Simulation summary

compound, space group, system, observed, method, remark, result
zinc vanadium oxide ZnV3O8, #45, -, -, r²SCAN+U, -, bulk modulus 121 GPa
copper beryllium titanium telluride Cu2BeTiTe4, #111, -, -, QSGW with the vertex, -, band gap by QSGW with the vertex 1.65 eV; least direct gap by QSGW with the vertex 1.79 eV
La10Si8O3, #191, -, "volume = 23.25 Å³/atom (298 K, diffraction)", r²SCAN, -, volume 23.3 Å³/atom
dysprosium aluminum carbide DyAl3C3, #194, -, -, r²SCAN, -, volume 12.5 Å³/atom
Ta2Nb5B4C4, #71, -, -, r²SCAN, -, volume 10.9 Å³/atom
Li2WO4·H2O, Ama2, -, -, r²SCAN, -, density 3.53 g/cm³; energy above competing phases 44 meV/atom; cohesive energy 4.96 eV/atom
rocksalt TbP, -, (100) surface, -, r²SCAN, -, surface energy 0.83 J/m2
lanthanum nickel germanide LaNiGe3, #107, (100) surface, -, RPBE, "on (100), next to Ni", barrier to splitting gaseous H2 in RPBE 0.52 eV; transition-state energy for splitting H2 in RPBE 0.52 eV
magnesium molybdenum oxide MgMoO3, #2, -, -, r²SCAN+U, the magnetic order is undecided, largest atomic moment 1.01 μB; magnetisation 0.00 T
zinc beryllium telluride ZnBe3Te4, #186, -, -, r²SCAN+rVV10, -, formation energy -0.46 eV/atom
Pb7PdAl16Se16S16, #3, -, -, HSEsol, with spin-orbit coupling, energy above competing phases 44 meV/atom
indium gallium fluoride InGaF4, #63, -, -, HSE06, -, calculated band gap 3.66 eV
scandium hafnium lead nitride Sc2HfPb2N2, #164, (0001) surface, -, r²SCAN, -, surface energy 0.20 J/m2
intermetallic K2Na3, #136, -, -, r²SCAN, -, magnetic moment 0.00 μB/atom
intermetallic FeIr2Be, #225, -, -, r²SCAN, -, formation energy -0.37 eV/atom
V2CN, #194, Cu at infinite dilution, -, r²SCAN, -, heat of solution of Cu 2.23 eV; heat of solution of Cu at saturation 2.23 eV; change of volume by one atom of Cu -0.4 Å³; excess of the heat at saturation over that from the element 0.00 eV
LuHfN2, R-3m, "neutral N vacancy, N-rich", -, PBEsol, -, formation energy 4.17 eV
K14Zn3As6O, #148, "(0001) surface, different surface termination", -, r²SCAN+rVV10, -, surface energy 0.38 J/m2
SrTh(BO3)2, Pmc21, -, -, HSE06, without LO-TO splitting, highest zone-center phonon 1420 cm-1
bismuth gold oxide BiAuO2, #13, -, -, r²SCAN, -, magnetic moment 0.00 μB/atom
scandium gold silicide ScAuSi, #216, -, ScAuSi (P-6m2): volume = 17.42 Å³/atom (diffraction), r²SCAN, -, volume 19.4 Å³/atom
Zn2GaSbN4, Pmn21, N vacancy, -, a hydrogen-like model (on r²SCAN's band mass), a hydrogen-like estimate, "defect's donor level by DD-RSH-CAM, below the conduction-band bottom 0.01 eV; distance of the anion vacancy's deepest level from a band edge, by DD-RSH-CAM 0.01 eV"
magnesium cadmium hydride Mg2CdH6, #136, -, -, HSEsol, -, magnetic moment 0.00 μB/atom
Lu2O2S, #164, -, density = 8.9 g/cm³, r²SCAN+rVV10, -, density 9.04 g/cm³; energy above competing phases -105 meV/atom; cohesive energy 7.11 eV/atom
Sr4Sm4Ga3AlO16, #2, "(001) surface, against: CdTe", -, r²SCAN+rVV10, 4f levels left out, semilocal ionisation energy 4.66 eV; semilocal electron affinity 0.17 eV
niningerite (MgS), -, (100) surface, -, r²SCAN+rVV10, -, ionization potential 5.73 eV
ZnSnP2, R-3m, (0001) surface, -, r²SCAN+rVV10, -, surface energy 0.16 J/m2
LiBe2BO4, Pnma, (011) surface, -, r²SCAN, -, surface energy 1.18 J/m2
Ag2MnTeO6, #163, -, -, r²SCAN+U, -, formation energy -1.12 eV/atom
Sr2HfSiO6, Fm-3m, -, -, r²SCAN, -, magnetic moment 0.00 μB/atom
intermetallic MnNi2Pt3, #164, -, -, r²SCAN, -, shear modulus 92 GPa; Young's modulus 240 GPa
lutetium protactinium nitride LuPa3N4, #129, -, -, PBEsol, -, shear modulus 102 GPa; Young's modulus 266 GPa